We ran r²SCAN on RbNbF<sub>3</sub> (Pm-3m, no. 221) (remark: doubtful: the cells may be in different spin or electronic states, so their differences needn't come from the stated change) and found that its volume per atom is 16 Å^3/atom.

When PdNiGe (P4/nmm, no. 129) (-0.75% biaxial strain in the (110) plane) is calculated with HSE, the volume per atom is 13 Å^3/atom.

We ran GFN1-xTB (tight binding) on ordered Si<sub>0.5</sub>Ge<sub>0.5</sub> (Iba2, no. 45) and found that its volume per atom is 21 Å^3/atom.

When N (P-1, no. 2) (at 2 GPa) is calculated with DSH, the calculated E<sub>g</sub> (direct) is 13.48 eV. Measurements on N2 (Pa-3) find an optical gap of 8.5 eV (film, 6 K, VUV absorption).